Computed values

Cu2GaInO4 [P-3m1] / PBE+U / calculated band gap: 0.7 eV
LiNiO2 [C2/m], +3% biaxial strain in the (100) plane / PBEsol / volume: 9 Å³/atom
hexagonal As2 In2 Sr1 [P6₃/mmc], -1.2% strain applied along the [11-20] axis / r2SCAN / lattice constant a: 4.248 Å / lattice constant c: 18.27 Å / density: 5.469 g/cm³ / mean distance to the nearest neighbour: 2.799 Å / shortest distance from In to its first shell of neighbours: 2.711 Å / longest distance from In to its first shell of neighbours: 2.791 Å; vs experiment: unstrained As2 In2 Sr1 (hexagonal EuIn2P2 type, P63/mmc): a = 4.222, c = 18.11 Å (single crystal, 200 K, single-crystal X-ray diffraction)
cubic Co1 Fe2 Rh1 [Fm-3m] / PBE / net magnetic moment: 2.1 μB/atom
Rb4SnO4 [P-1], +3% uniaxial strain along [100] / PBE / mean electron effective mass: 0.40 m_e
cubic Al3 Cu1 [Pm-3m] / LDA / elastic constant C44: 30.11 GPa / Poisson's ratio (Hill average): 0.331 / longitudinal speed of sound in a polycrystal: 6.170 km/s / transverse speed of sound in a polycrystal: 3.099 km/s / elastic Debye temperature: 425.2 K
trigonal Al1 C1 Hf1 Ta1 [P-3m1] / PET-MAD-S 1.6 (machine-learned potential) / shear modulus (Hill average): 118.0 GPa / Young's modulus (Hill average): 280.9 GPa / elastic constant C11: 292.2 GPa / elastic constant C12: 62.43 GPa / elastic constant C13: 92.72 GPa / elastic constant C33: 280.9 GPa
monoclinic Mo1 Ta1 W6 [P2/m], +2% biaxial strain parallel to (001) / PBEsol / longest distance from Ta to its first shell of neighbours: 2.797 Å / strain normal to the (001) plane: -1.599 %
rhombohedral Bi1 In5 Sb4 [R3m] / PBE / formation energy: -0.1 eV/atom
tetragonal Al2 Co1 Mn1 [P4/mmm] / PBE / density: 5.641 g/cm³ / mean distance to the nearest neighbour: 2.496 Å / lattice constant a: 2.815 Å / lattice constant c: 6.233 Å / mean distance from the Co site to its 12 nearest neighbours: 2.580 Å
ordered Sn₀.₅Ge₀.₅Se₂, two-dimensional crystal, under an in-plane biaxial strain of -2.4% / PBEsol (remark: without LO-TO splitting) / highest zone-center phonon frequency: 294 cm-1
L10 PtFe [P4/mmm], -4.5% biaxial strain in the (110) plane / r2SCAN (remark: not the ground state) / net magnetic moment: 0.0 μB/atom; vs experiment: unstrained PtFe (P4/mmm): net moment = 1.7 μB/atom